Simulation summary

When Ca4ZnO5 (#79) ([001], [110] shear strain component = +1.8%) is calculated with r²SCAN, the lowest q = 0 optical phonon frequency ν_opt (minus sign if imaginary) is 102.1 1/cm.
When Hf3NbC4 (#47) is calculated with HSE06 (remark: doubtful: it includes the strain energy of another functional's geometry), the E_form is -1.02 eV per atom.
We ran PBEsol on CaZn2N2 (#164) and found that its calculated band gap Eg is 0.80 eV. Measurements on it find a band gap of 1.9 eV (crystalline CaZn2N2, powder, 300 K, optical absorption).
We ran MS2 on Sn2PbC (I-42d) (remark: doubtful: it includes the strain energy of another functional's geometry) and found that its E_form is 0.67 eV per atom.
When NbReMo2Se8 (#25) is calculated with TM, the calculated band gap Eg is 0.00 eV.
When ScBi2SbSe2Te4 (Pm) is calculated with HSE06+D3(BJ), the average volume per atom is 29.2 Å3/atom.
We ran HSE06+BSE on Li4OBr2 (#139) and found that its binding energy Eb of the lowest-energy direct exciton is 0.510 eV, its energy of the lowest optically active exciton is 5.702 eV and its BSE refractive index at 589 nm is 1.999.
We ran r²SCAN+rVV10 on Y3Co2Zn (#123) and found that its average volume per atom is 20.4 Å3/atom.
We ran r²SCAN on TaTiHfNb3Si4 (#6) and found that its mean Nb–neighbor distance (6 nearest neighbors) is 2.657 Å and its mean Hf–neighbor distance (6 nearest neighbors) is 2.685 Å.
When Be2SeTe (#122) (biaxially strained by +1.5% in the (100) plane) is calculated with PBEsol, the lowest q = 0 optical phonon frequency ν_opt (minus sign if imaginary) is 109.0 1/cm, the ⟨ε∞⟩ is 6.930 and the n∞ (orientational average) is 2.632.
When ScYO4 (#8) is calculated with BLYP, the calculated band gap Eg is 3.30 eV.
We ran revTPSS on V2CO (#160) and found that its E_form is -1.20 eV per atom.